{"formula": "InAuNiSn", "sg": "P3m1", "case": "+0.75% biaxial strain in the (11-20) plane", "xc": "DFT (r2SCAN)", "remark": "doubtful", "E(ε) − E(0) [meV/atom]": 0.805}
{"formula": "NbSrNO2", "sg": "Ima2", "xc": "GW (G0W0@r2SCAN)", "theoretical smallest valence-to-conduction band gap at the same k-point [eV]": 2.997, "observed": "NbSrNO2 (alloy, I4/mcm): band gap = 1.9 eV (optical absorption edge)"}
{"formula": "LiAsCO", "sg": "Cmcm", "xc": "TM", "CBM effective mass [m0]": 0.88}
{"formula": "RhRuTiGe", "sg": "F-43m", "xc": "DFT-PBEsol", "lowest optical-branch frequency at the BZ center (negative for an imaginary mode) [1/cm]": 111.9}
{"formula": "Cd2ZnS3", "sg": "Cmc21", "xc": "DFT (r2SCAN)", "theoretical bandgap energy [eV]": 1.91}
{"formula": "Mg4Pt2InAl", "sg": "P-6m2", "xc": "DFT (r2SCAN)", "DOS within ~0.2 eV of EF [states/eV per atom]": 0.300}
{"formula": "SnPbTe2", "sg": "R-3m", "xc": "r2SCAN+rVV10", "formation energy [eV per atom]": -0.39}
{"formula": "SbAsS2F2", "sg": "Pmn21", "xc": "r2SCAN+D3(BJ)", "lowest optical-branch frequency at the BZ center (negative for an imaginary mode) [1/cm]": -196.1}
{"formula": "RuNa2ClBr5", "sg": "I4mm", "xc": "DFT (r2SCAN)", "lowest optical-branch frequency at the BZ center (negative for an imaginary mode) [1/cm]": -38.88}
{"formula": "AuIrTa", "sg": "Imm2", "xc": "DFT (r2SCAN)", "volume per atom [A^3/atom]": 16.2}
{"formula": "V2ZnO6", "sg": "Amm2", "case": "external pressure of 8 GPa", "xc": "r2SCAN+D3(BJ)", "lowest optical-branch frequency at the BZ center (negative for an imaginary mode) [1/cm]": -102.7, "average high-frequency dielectric constant": 4.065, "static refractive index n(0) averaged over directions": 2.016}
{"formula": "PbAg2MgS4", "sg": "P-42m", "xc": "DFT (r2SCAN)", "DOS within ~0.2 eV of EF [states/eV per atom]": 0.182}